Computed values

According to PBE, Pb9Fe2Cs (space group P6/mmm) has a volume of 31 Å³/atom.
According to EAM (force field), Ag3Cu3Al2 (space group R-3m) (-1.2% biaxial strain in the (0001) plane) has a volume of 15 Å³/atom.
At the LDA level, Bi3Te2Se (space group P3m1) ((0001) in-plane biaxial strain of -0.5%) shows a volume of 31 Å³/atom.
At the PBEsol level, Ag2AuI3 (space group Cmcm) shows a volume of 28 Å³/atom.
At the PBEsol level, Ti4S7Se (space group R3m) shows a volume of 19 Å³/atom.
At the PET-MAD-S 1.6 (machine-learned potential) level, SnGe5Se6 (space group Pm) shows a volume of 25 Å³/atom.
According to SevenNet-l3i5 (machine-learned potential), CuLiO (space group Cmcm) has a volume of 13 Å³/atom. As measured, CuLiO (I4/mmm) has a volume of 11.50 Å³/atom (diffraction).
According to PBEsol, GaAl6As5Sb2 (space group R3m) (-0.8% biaxial strain in the (0001) plane) has a volume of 24 Å³/atom.
According to r2SCAN, Nb2LiNaO6 (space group R3) (uniaxial strain ε = -2.4% along [0001]) has a volume of 11 Å³/atom.
According to MACE-MPA-0 (machine-learned potential), Sc4GeO8 (space group C2/m) has a volume of 12 Å³/atom.
According to PBEsol, Ruddlesden-Popper MoSr2O4 (uniaxial strain ε = +1.2% along [100]) has a volume of 14 Å³/atom.
According to LDA, GaAl2InS6 (space group R3) ((11-20) in-plane biaxial strain of +2.4%) has a volume of 19 Å³/atom.